Co1 Ti2 (space group Fm-3m) / DFT (PBE) / V/N 16.2 A^3/atom; vs experiment: Co1 Ti2 (Fd-3m): volume = 12.70 Å³/atom (diffraction)
Mo1 Ru1 (space group P-6m2), +1% uniaxial strain along [11-20] / DFT (r2SCAN) / electronic density of states near the Fermi level (within about 0.2 eV) 0.841 states/eV per atom / avg. Fermi velocity v_F 5.222 10⁵ m/s
zinc-blende aluminum phosphide (space group F-43m), +2% biaxial strain in the (001) plane / HSE06@PBE / computed energy band gap 2.07 eV; vs experiment: unstrained AlP (F-43m): band gap = 2.45 eV (300 K, indirect absorption edge)
zirconium germanate (space group Cmmm), at 4.5 GPa / HSE06@PBE / computed minimum direct band gap 3.326 eV
Ge2 O8 Si1 Zr1 (space group C2/m) / SevenNet-0 (machine-learned potential) / V/N 10.1 A^3/atom
Br6 Mg2 Sn1, two-dimensional crystal, -1.5% biaxial strain in its plane / HSE06@PBE / computed minimum direct band gap 4.052 eV
Bi1 Co2 Li3 O6 (space group C2/m) / PBE+U / maximum site-projected spin moment 2.710 μ_B
Al1 Ga1 In5 N7 (space group R3m) / MACE-MPA-0 (machine-learned potential) / V/N 14.7 A^3/atom
As2 Be1 Ce2 Te1 (space group P-6m2), at 1.5 GPa / DFT (PBEsol) / a-axis lattice constant 4.412 Å / c lattice constant 10.59 Å / mass density 5.269 g cm⁻³ / average distance from each atom to its closest neighbor 2.511 Å / shortest Be–neighbor distance in the first coordination shell 2.050 Å / maximum first-shell bond length around beryllium 2.050 Å
Pd3 Pt2 Ru1 Si3 (space group Pm) / revTPSS / electronic density of states near the Fermi level (within about 0.2 eV) 0.409 states/eV per atom
magnesium germanium nitride (space group Pna2₁), on the lattice of MgSiN2 / DFT (PBEsol) / average distance from each atom to its closest neighbor 1.858 Å / average of the 4 shortest interatomic distances from the Ge site 1.820 Å
simple cubic tin / DFT (PBEsol) / B_0 56 GPa; vs experiment: Sn (β-Sn (white), I41/amd): bulk modulus = 56.6 GPa (295 K)
Se1 Te3 W2 (space group P3m1), -2.4% biaxial strain in the (0001) plane / HSE06@PBE / computed minimum direct band gap 1.470 eV
Bi2 Cl1 O4 Y1 (space group P4/mmm), +1.5% biaxial strain in the (110) plane / DFT (PBEsol) / perpendicular strain ε_⊥ along the (110) normal -0.518 %
alpha-quartz silica (space group P3₂21) / HSE06@PBE / computed minimum direct band gap 7.834 eV; vs experiment: SiO2 (P42/mnm): optical gap = 8.75 eV (single crystal, 290 K, optical absorption threshold)
Al3 In1 Sb4 (space group Amm2), +2% uniaxial strain along [001], other dimensions held / DFT (PBE) / average distance from each atom to its closest neighbor 2.733 Å / shortest Sb–neighbor distance in the first coordination shell 2.697 Å / maximum first-shell bond length around antimony 2.848 Å
wurtzite tin carbide (space group P6₃mc) / MACE-MPA-0 (machine-learned potential) / lowest zone-center optical phonon frequency (negative if imaginary) 86.28 cm-1
tetragonal barium titanate, +3% biaxial strain in the (100) plane / rigid-ion Morse (force field) (remark: doubtful) / E_strained − E_unstrained 13.70 meV per atom / mean biaxial stress (tension positive) 5.474 GPa
GaAlN2 (space group R3m) / DFT (PBEsol) / V/N 10.9 A^3/atom
Bi1 Mg1 S1 Sb1 (space group P4/nmm), at 3 GPa / DFT (LDA) / V/N 23.2 A^3/atom
Ag2 Co1 Ni3 Sn2 (space group Pm) / DFT (r2SCAN) / computed energy band gap 0.00 eV
K2 O6 Ti1 W1 (space group P4/mmm) / DFT (PBEsol) / V/N 12.0 A^3/atom
Al1 As4 B3 (space group P-43m), -4.5% biaxial strain in the (001) plane / GFN1-xTB (tight binding) / V/N 14.3 A^3/atom
In1 N5 Sc2 Y2 (space group I4/mmm), +1% biaxial strain in the (001) plane, other dimensions held / SevenNet-l3i5 (machine-learned potential) / E_strained − E_unstrained 3.100 meV per atom / mean biaxial stress (tension positive) 3.638 GPa
BaPbTi2O6 (space group I4/mmm), on the lattice of SrPbTi2O6 / DFT (PBE) / average distance from each atom to its closest neighbor 2.137 Å / average of the 12 shortest interatomic distances from the Ba site 2.792 Å
lead metaniobate (space group R3), -0.5% biaxial strain in the (0001) plane / DFT (PBE) / V/N 14.2 A^3/atom; vs experiment: unstrained PbNb2O6 (R3m): volume = 13.62 Å³/atom (diffraction)
Fe2 Ni1 Sn1 (space group Ama2) / DFT (PBEsol) / net magnetization 1.23 μ_B/atom
SrFe2HfO6 (space group R3) / DFT (r2SCAN) / net magnetization 0.00 μ_B/atom
Al1 As2 In1 N4 (space group P3m1) / PET-OMAD-S (machine-learned potential) / V/N 13.5 A^3/atom
Ba2 O7 Ta2 (space group Imma), +0.75% biaxial strain in the (010) plane / PET-MAD-S 1.6 (machine-learned potential) / V/N 14.9 A^3/atom
ScInAlN3 (space group P3m1), -2.25% biaxial strain in the (10-10) plane, other dimensions held / DFT (LDA) (remark: doubtful) / E_strained − E_unstrained 19.73 meV per atom
Sb2S3, sheet / DFT (LDA) / average in-plane Young's modulus of the sheet 75.94 N/m